DFT results

According to HSE06@PBE, B1 CaO ([001] axis strained uniaxially by -1.5%) has a computed band gap of 5.54 eV. Measurements on unstrained CaO (Fm-3m) find a band gap of 7.0 eV.
At the rSCAN level, cubic GaN shows a computed band gap of 2.19 eV. In experiments on it, the band gap is 3.3 eV (zincblende, low temperature).
According to LAK, A15 Nb3Sn [Pm-3n] has a computed band gap of 0.00 eV. In the lab, Nb3Sn (Pm-3n) shows a band gap of 0 eV (A15, a metal, no gap).
At the PW91 level, hexagonal Lu [P6₃/mmc] shows a computed band gap of 0.00 eV. As measured, Lu (P63/mmc) has a band gap of 0 eV (a metal, no gap).
According to PBEsol, L12 TiPd₃ ([001] axis strained uniaxially by -0.8%) has a computed band gap of 0.00 eV.
At the r²SCAN+rVV10 level, rock salt ZnSe shows a computed band gap of 0.00 eV. Measurements on ZnSe (zincblende, F-43m) find a band gap of 2.7 eV (298 K).
At the GW (G0W0 from LDA) level, Na2Te [Fm-3m] (at 6 GPa) shows a computed band gap of 4.01 eV.
According to PBE0@PBE, Mg3ZnO4 [Pm-3m] (-2% biaxial strain in the (001) plane) has a computed band gap of 5.00 eV.
According to GW (G0W0 from PBE), tetragonal MgCdS₂ [P-4m2] has a computed band gap of 3.34 eV.
At the HSE06 level, hexagonal BN [P-6m2] (initially P-6m2) shows a computed band gap of 5.70 eV. Experimentally, it has an optical gap of 6.04 eV (deep-UV cryogenic micro-photoluminescence of the exciton).
According to RPBE, zinc blende ZnO (+0.75% biaxial strain parallel to (001)) has a computed band gap of 0.63 eV. When unstrained ZnO (zinc blende, F-43m) is measured, the band gap is 3.27 eV.
At the PBEsol level, orthorhombic Si₃GeO₈ [Immm] shows a computed band gap of 3.82 eV.
At the GW (G0W0 from PBE) level, InAl2Sb2As [I-4m2] shows a computed band gap of 1.02 eV.
According to revPBE, GaBAs2 [R3m] (-2.25% biaxial strain in the (0001) plane, other dimensions held) has a computed band gap of 0.19 eV.
At the HSE06 level, trigonal MgCdSe₂ [P3m1] (lattice parameters set to MgZnSe₂ values) shows a computed band gap of 2.74 eV.
At the LAK level, orthorhombic Li₂PdO₂ [Immm] shows a computed band gap of 1.67 eV.
According to PW91, tetragonal CuGaSe₂ [I-42d] (lattice parameters set to CuGaS₂ values) has a computed band gap of 0.98 eV. Experiment gives unstrained CuGaSe2 (chalcopyrite, I-42d) a band gap of 1.66 eV.
At the PBE level, trigonal Hf₂ZrC₂N [P-3m1] (lattice parameters set to Hf₂TaC₂N values) shows a computed band gap of 0.00 eV.
According to LDA, cubic YRh₃C [Pm-3m] has a computed band gap of 0.00 eV.
According to HSE06, CdCl2-type CdBr₂ [R-3m] has a computed band gap of 3.75 eV. As measured, CdBr2 (R-3m) has a band gap of 4.5 eV.
According to GLLB-SC, Hf2N2S [P-3m1] (at 9 GPa) has a computed band gap of 2.01 eV.
At the HSE06@PBE level, tetragonal Ga₃AlP₄ [P-4m2] (lattice parameters set to Ga₃AlAs₄ values) shows a computed band gap of 1.95 eV.
According to LDA, hexagonal diamond Si [P6₃/mmc] (-3% biaxial strain parallel to (10-10)) has a computed band gap of 0.00 eV. As measured, unstrained Si (4-layer polytype, P63/mmc) has a band gap of 1.2 eV (optical transmission).
According to optB88-vdW, orthorhombic LuNiC₂ [Amm2] has a computed band gap of 0.00 eV.